MACE-MPA-0 (machine-learned potential) run on monoclinic ordered Rb₀.₅Na₀.₅O₃ (C2/m, No. 12) (remark: doubtful: it relaxed to a cell whose proportions differ from the given one's by over 8%; without LO-TO splitting) finished: highest optical phonon frequency at Γ = 1282 cm⁻¹
PET-OMat-S (machine-learned potential) run on tetragonal FeIr₆Cu (P4/mmm, No. 123) finished: G_Hill = 131.2 GPa, isotropic Young's modulus in the Voigt–Reuss–Hill (VRH) scheme = 342.0 GPa, elastic stiffness coefficient c11 = 408.0 GPa, elastic stiffness coefficient c12 = 220.3 GPa, elastic stiffness coefficient c13 = 231.8 GPa, elastic stiffness coefficient c33 = 422.1 GPa
optPBE-vdW run on alpha-HgS, at 2 GPa finished: calculated lowest direct bandgap = 1.152 eV; vs measured: HgS (P3221) at ambient pressure: band gap 2.0 eV
SevenNet-0 (machine-learned potential) run on orthorhombic Mn₂Co₃Si (Cmmm, No. 65), (001) in-plane biaxial strain of +3% finished: cell volume per atom = 11.5 A^3/atom
HSE06 hybrid DFT run on NbPd (P4/nmm) finished: calculated band-gap energy = 0.00 eV
BLYP run on trigonal BaSrCo₄O₈ (P3̄, No. 147) finished: largest atomic spin magnetic moment = 2.137 μB
r2SCAN meta-GGA run on SrRuO3 (P63mc), at 5 GPa finished: cell volume per atom = 12.8 A^3/atom; vs measured: SrRuO3 (Pnma) at ambient pressure: volume 12.08 Å³/atom (diffraction)
GFN1-xTB (tight binding) run on rhombohedral Ag₆Cu (R3̄, No. 148) finished: elastic stiffness coefficient c44 = 16.09 GPa, Poisson's ratio (Voigt–Reuss–Hill average) = 0.419, polycrystalline longitudinal sound velocity = 3.801 km s⁻¹, transverse wave speed cT in a polycrystalline solid = 1.417 km s⁻¹, θD^el = 181.8 K
rVV10 run on As2TeSeBr2 (Pm), Pm order with 46% unlike pairs finished: a-axis lattice constant = 6.361 Å, cell length b = 3.939 Å, cell length c = 6.885 Å, theoretical density = 4.969 g cm⁻³, mean distance to the closest neighbouring atom = 2.751 Å
PET-OMat-S (machine-learned potential) run on tetragonal LaGeBi₂ (P4/mmm, No. 123) finished: bulk modulus B = 58 GPa
HSE06+BSE run on tetragonal BeMnS₂ (I4̄2d, No. 122) finished: ground-state direct-exciton binding energy = 0.472 eV, lowest dipole-allowed exciton energy = 3.481 eV, onset energy of strong light absorption (abs. coeff. 10/μm) = 3.368 eV, reflectance at 589 nm = 17.83 %, refractive index at 589 nm = 2.462
r2SCAN meta-GGA run on tetragonal Sr₃Al (P4/mmm, No. 123) finished: electronic DOS in a window of about ±0.2 eV centered on the Fermi energy = 0.881 states/eV per atom, average Fermi velocity = 3.752 10⁵ m/s, G_Hill = 11.51 GPa, isotropic Young's modulus in the Voigt–Reuss–Hill (VRH) scheme = 28.44 GPa, elastic stiffness coefficient c11 = 36.20 GPa, elastic stiffness coefficient c12 = 5.38 GPa
MN12-SX run on rhombohedral KNa₂YCl₆ (R3, No. 146), biaxially strained by +3% in the (0001) plane, cell otherwise fixed finished: calculated lowest direct bandgap = 5.978 eV
MACE-MPA-0 (machine-learned potential) run on hexagonal LaLi₃Al₂ (P6/mmm, No. 191), ε_[112̄0] = +0.5%, uniaxial finished: cell volume per atom = 20.7 A^3/atom
r²SCAN+D3(BJ) run on trigonal TiPt₂Se₃Te₃ (P31m, No. 157) finished: cell volume per atom = 24.8 A^3/atom
r2SCAN meta-GGA run on tetragonal ordered CoGa₀.₈Al₀.₂ (P4/mmm, No. 123), ε_[110] = -0.75%, uniaxial finished: cell volume per atom = 11.4 A^3/atom
r2SCAN meta-GGA run on cubic Cu₇Cd (Fm3̄m, No. 225), ε_[001] = -0.75%, uniaxial finished: theoretical density = 9.205 g cm⁻³, mean distance to the closest neighbouring atom = 2.605 Å, shortest bond length from Cd to its first coordination sphere = 2.605 Å, largest Cd–ligand distance in the first coordination shell = 2.619 Å, mean transverse strain ε_trans = 0.324 %
rigid-ion Morse (force field) run on trigonal SrZn₇O₈ (P3m1, No. 156) finished: minimum optical phonon frequency ω_min at the Γ point (imaginary modes negative) = 78.43 cm⁻¹
PET-OMAD-S (machine-learned potential) run on tetragonal KLiWO₄ (I4̄, No. 82) finished: minimum optical phonon frequency ω_min at the Γ point (imaginary modes negative) = 71.68 cm⁻¹
DFT (PBEsol) run on orthorhombic Pb₃CdS₄ (Imma, No. 74) finished: cell volume per atom = 24.4 A^3/atom
HSE06 hybrid DFT run on Y6ScInN8 (P2/m) finished: calculated band-gap energy = 1.47 eV
HSE06 hybrid DFT run on monoclinic Ba₃Ag₂P₄ (C2/m, No. 12) (remark: without LO-TO splitting) finished: highest optical phonon frequency at Γ = 353 cm⁻¹
DFT (PBEsol) run on monoclinic Y₄PAsSb₂ (P2/m, No. 10) finished: electronic DOS in a window of about ±0.2 eV centered on the Fermi energy = 0.165 states/eV per atom
r2SCAN meta-GGA run on orthorhombic Sc₃FeO₆ (Cmc2₁, No. 36), FM state finished: cell volume per atom = 11.2 A^3/atom